DFT results

GGA-PBE run on In2TiMoO6 (space group P4/mmm) finished: mean atomic volume = 12.5 Å^3/atom
PET-MAD-S 1.6 (machine-learned potential) run on GeBiSbS₄ (space group No. 119) (remark: without LO-TO splitting) finished: ω_max(Γ) = 224 cm^-1
PBE+D3(BJ) run on sodium aluminum dioxide (space group No. 160), at 4.5 GPa (remark: doubtful) finished: hole effective mass (harmonic mean over directions) = 1.267 mₑ
GFN1-xTB (tight binding) run on AlB₇N₈ (space group No. 44) (remark: doubtful: it relaxed to a cell whose proportions differ from the given one's by over 8%) finished: mean atomic volume = 10.8 Å^3/atom
DFT-LDA run on BaFeO3 (space group Pm-3m), +0.75% shear strain between [001] and [110] finished: total magnetic moment per atom = 0.69 μB/atom [measured: unstrained BaFeO3 (cubic perovskite, Pm-3m): saturation moment per atom 0.7 μB (powder, in a saturating field, magnetisation)]
DFT-LDA run on Cr₂NiS₄ (space group No. 227) finished: total magnetic moment per atom = 0.59 μB/atom
Stillinger-Weber (force field) run on ordered Hg₀.₄Zn₀.₆S₀.₆Se₀.₄ (space group No. 160) finished: softest optical mode frequency at q = 0 (negative if unstable) = 32.11 cm^-1
B3PW91 run on zinc-blende cadmium(II) telluride finished: calculated electronic band gap = 1.85 eV [measured: band gap 1.49 eV (300 K)]
r2SCAN meta-GGA run on WMoAl10 (space group P312), at 4 GPa finished: mean atomic volume = 14.7 Å^3/atom
r2SCAN meta-GGA run on tetragonal caesium superoxide (remark: without LO-TO splitting) finished: ω_max(Γ) = 1208 cm^-1 [measured: highest zone-centre phonon 1134 cm⁻¹ (powder, 295 K, Raman)]
GGA-PBEsol run on ordered Hf₀.₅Zr₀.₅O₂ (space group No. 7), -1.6% biaxial strain in the (001) plane finished: mean atomic volume = 10.8 Å^3/atom
vdW-DF2 run on VBiP₂Br₂ (space group No. 187) finished: density of states N(E) averaged over approximately EF ± 0.2 eV = 0.543 states/eV per atom